DFT (LDA) predicts that monoclinic Ag2GeS3 (Cc) (biaxial ε∥ = -1.5%, (001) plane) has a me* of 0.09 m_0. GW (G0W0@r2SCAN) gives monoclinic Sn3Si2GeN8 (Cm) a calculated energy band gap of 2.34 eV. HSE06+D3(BJ) gives triclinic C10H10AuN2Se8 (P-1) a calculated energy band gap of 0.19 eV. DFT (r2SCAN) predicts that Zr3TiS8 (Cmmm) has a formation energy per atom of -1.61 eV atom⁻¹. DFT (r2SCAN) predicts that Cu4Ag2Al9 (C2) has a lattice parameter a of 4.714 angstrom, a b-axis lattice constant of 13.37 angstrom, a c-axis lattice parameter of 6.994 angstrom, a crystallographic density Dx of 5.385 g/cm^3, an average nearest-neighbor distance of 2.588 angstrom and a β (conventional cell) of 94.12 degrees. PET-OMat-S (machine-learned potential) predicts that rhombohedral Ge5S2Se2Te (R3m) has a formation energy per atom of -0.18 eV atom⁻¹. r2SCAN+SOC predicts that tetragonal In2Ni3AgZr2 (P-4m2) (+3% uniaxial deformation along [001], cell otherwise fixed) has a near-Fermi-level density of states (DOS, window half-width ≈ 0.2 eV) of 0.650 states/eV per atom. DFT (r2SCAN) predicts that rhombohedral B5P2AsSb2 (R3m) (R3m ordering, 12% unlike pairs) has a me* of 0.33 m_0. r2SCAN+D3(BJ) predicts that triclinic C2H18HgN2O12S2 (P-1) (1 GPa) has a lattice parameter a of 6.867 angstrom, a b-axis lattice constant of 7.190 angstrom, a c-axis lattice parameter of 7.316 angstrom, a crystallographic density Dx of 2.715 g/cm^3, an average nearest-neighbor distance of 1.181 angstrom and an average nearest-neighbor distance at the 6-coordinate Hg site of 2.350 angstrom. hybrid DFT (HSE06) predicts that rhombohedral Al4PtCoRh2 (R-3m) (remark: doubtful) has a cell volume per atom of 13.2 A^3/atom. HISS predicts that monoclinic In2Rh8TiHf5 (P2/m) (biaxial ε∥ = -2.4%, (100) plane) has a calculated energy band gap of 0.00 eV. r2SCAN+D3(BJ) gives Ti2Mo2C3 (R-3m) a near-Fermi-level density of states (DOS, window half-width ≈ 0.2 eV) of 0.508 states/eV per atom. DFT (PBEsol) gives orthorhombic Mn2LuB6 (Immm) a formation energy per atom of -0.61 eV atom⁻¹. SG4 predicts that tetragonal TlHg2LiS4 (I-42m) has a me* of 0.10 m_0. vdW-DF-cx predicts that TiSSe (Pc) (remark: doubtful: it includes the strain energy of another functional's geometry) has a formation energy per atom of -0.98 eV atom⁻¹. DFT (PBEsol) gives rhombohedral Cd6MgS7 (R3m) a me* of 0.14 m_0. EAM (force field) gives tetragonal NiPt4Co4 (I4/mmm) a Voigt–Reuss–Hill shear modulus of 59.96 GPa, a Young's modulus E in the Hill approximation of 164.9 GPa, a C11 of 323.2 GPa, a C12 of 146.8 GPa, a C13 of 198.0 GPa and a C33 of 258.6 GPa. hybrid DFT (HSE06) predicts that rhombohedral ScYCO (R-3m) has a calculated direct band gap of 1.096 eV. DFT (r2SCAN) predicts that monoclinic InFeY (C2/m) (8 GPa) has a net magnetic moment μ of 0.36 Bohr magnetons per atom. DFT (PBEsol) gives tetragonal Bi5Cu4U2 (I4/mmm) (remark: not the ground state) a net magnetic moment μ of 0.41 Bohr magnetons per atom. r2SCAN+D3(BJ)+SOC gives orthorhombic C7BrF4N (Pna2_1) (4 GPa) a cell volume per atom of 11.6 A^3/atom. Measurements on C7BrF4N (Pna21) at ambient pressure find a volume of 14.34 Å³/atom (180 K, diffraction). DFT (PBEsol) gives tetragonal ordered Cd0.6Zn0.4Te (I-4m2) (remark: without LO-TO splitting) a highest phonon wavenumber at q = 0 (without LO–TO splitting) of 184 1/cm. DFT (r2SCAN) predicts that hexagonal In4CoNi7 (P-6m2) has a net magnetic moment μ of 0.16 Bohr magnetons per atom. rMS-RPBEl gives rhombohedral BiLuO2 (R-3m) (-1.5% axial strain in the [0001] direction) a near-Fermi-level density of states (DOS, window half-width ≈ 0.2 eV) of 0.122 states/eV per atom.